compound, symmetry, case, theory, remark, result, lab value
BeSiF6, R-3, (01-12) surface, r²SCAN, -, surface energy per unit area 0.29 J/m2, -
BePtO3, R-3c, (0001) surface, r²SCAN, may be polar, surface energy per unit area 1.88 J/m2, -
2H-stannic sulfide, P-3m1, -, "MPB, on r²SCAN with the gap of HSE06", -, minimum center-to-center spacing of two waveguides at a wavelength of 1550 nm 1408 nm, -
HfSnS₃, Pnma, -, TASK, -, theoretical Eg^dir − Eg (TASK) 0.00 eV, -
Sr4Ga10Sn13, I-43m, (310) surface, r²SCAN, -, surface energy per unit area 0.62 J/m2, -
La₂IrB₂, Immm, -, PBEsol, -, V/N 23.2 Å³/atom, -
LiNiO2, I41/amd, -, "r²SCAN+U, harmonic", -, "lowest optical phonon frequency at Γ from r2SCAN+U (negative if imaginary) 181 cm-1; r2SCAN+U wavenumber of the highest optical mode at Γ excluding the non-analytical term 567 cm-1; lowest vibrational frequency among modes that double the unit cell (r2SCAN with Hubbard U, negative for an unstable mode) -240 cm-1; wavenumber of the largest imaginary mode at the r²SCAN+U level (written as negative, 0 if absent) -240 cm-1; maximum phonon frequency ω_max calculated with r²SCAN+U 575 cm-1", "LiNiO2 (R-3m): highest zone-centre phonon = 545 cm⁻¹ (powder, Raman scattering)"
Na₆Cu₃Ti₂GeO₁₂, P-1, -, r²SCAN+U, -, ΔEf -2.00 eV atom⁻¹, -
ZnPdO₃, R3c, -, r²SCAN+rVV10, -, bulk modulus B0 209 GPa, -
In(SeO3)Br, Pnma, -, r²SCAN, -, mass density 4.95 g cm⁻³; formation energy ΔEcp relative to the most competing phases 42 meV per atom; atomization energy per atom 3.59 eV atom⁻¹, -
La3Cu2GaO9, P-3c1, -, r²SCAN+U, -, ΔEf -2.51 eV atom⁻¹, -
ordered RbNaSnSbBr₀.₅Cl₀.₅, P-3m1, -, Boltzmann equation in r²SCAN+rVV10, -, "r2SCAN BTE coherent share of κ_lat at 300 K 9.88 %; κL,max/κL,min at 300 K (r2SCAN, BTE) 1.60; lowest directional κL at 300 K (r2SCAN, phonon BTE) 0.84 W/mK; average relative linewidth ⟨Γ/ω⟩ at 300 K from the r2SCAN phonon Boltzmann equation 4.52 %; r2SCAN BTE lattice thermal conductivity at 300 K, averaged over x, y and z 1.18 W/mK", -
RbSbTeO₆, Imma, -, r²SCAN, -, mass density 5.42 g cm⁻³; formation energy ΔEcp relative to the most competing phases -87 meV per atom; atomization energy per atom 4.03 eV atom⁻¹, -
KBaSb, F-43m, "temperature: 900, bands: hse06, doping: 19", "Boltzmann transport at a constant relaxation time (r²SCAN's bands fitted to HSE06's, without spin-orbit coupling)", -, "p-type Seebeck coefficient S (10¹⁹ cm⁻³, 900 K, CRTA) 653 μV K⁻¹; hole inertial (conductivity) effective mass at 900 K for p = 10¹⁹ cm⁻³ 3.38 m_0; Fermi surface complexity factor at a hole concentration of 10¹⁹ cm⁻³ and 900 K 2.0; (S²σ)_max for hole doping (CRTA, τ = 10 fs, T = 900 K) 53.1 μW/(cm K²); p-type PF_max (best axis, 900 K, τ = 10 fs) 53.1 μW/(cm K²); ratio of the maximum p-type power factor along the best axis to the worst-axis power factor at the same carrier concentration and 900 K 1.0", -
Ni3PdPt2O9, P-3, -, r²SCAN+U, -, theoretical E_gap 1.56 eV, -
Cu₂SnS₂Cl₂, R-3m, -, r²SCAN, -, bulk modulus B0 30 GPa, -
ordered BeTe₀.₅Se₀.₅, I-42d, temperature: 300, r²SCAN+rVV10, -, lattice thermal conductivity along [001] at 300 K obtained by solving the BTE with r2SCAN force constants 44.75 W/mK, -
AlSi₂C₂N, P3m1, -, HSE06, -, ΔEf -0.65 eV atom⁻¹, -
Sc2SbTe, R-3m, -, r²SCAN, -, mass density 5.51 g cm⁻³; formation energy ΔEcp relative to the most competing phases 34 meV per atom; atomization energy per atom 4.44 eV atom⁻¹; density of states at the Fermi energy 0.53 per eV per atom, -
Ga₂AlV₃O₁₂, P-1, -, r²SCAN, -, net magnetic moment μ 0.00 μB per atom, -
CdZnInOF5, Cmmm, -, G0W0@r²SCAN, -, "onset of fast impact ionization (II) by conduction electrons in one-shot GW 13.9 eV; hole energy at the onset of rapid impact ionization from G₀W₀ 12.4 eV; one-shot GW lifetime of electrons 15 eV above the bottom of the conduction band 6.36 fs; theoretical Eg (G0W0, as used in the ionization rates) 4.19 eV", -
Na₂Sn₂S₃, I2₁3, -, r²SCAN+rVV10, -, V/N 24.2 Å³/atom, -
GaSi2PO2N4, P1, temperature: 300, r²SCAN, -, "lattice contribution to the thermal conductivity at 300 K, maximized over direction (Boltzmann equation, r2SCAN functional) 45.71 W/mK; directionally averaged lattice thermal conductivity κl at 300 K for a monoisotopic composition (Peierls–Boltzmann equation, r2SCAN) 41.81 W/mK; proportion of heat-carrying phonon scattering due to four-phonon interactions in an r2SCAN BTE calculation at 300 K 5.9 %; mean free path above which phonons carry half of the heat at 300 K (Boltzmann transport, r²SCAN) 312.4 nm; aa component of the lattice thermal conductivity tensor at 300 K (BTE with r2SCAN force constants) 38.88 W/mK; lattice thermal cond. κ_latt ∥ b (T = 300 K, r2SCAN, Boltzmann eq.) 36.19 W/mK", -
Hg₃SnO₂F₆, R-3m, (0001) surface, r²SCAN, -, surface energy per unit area 0.12 J/m2, -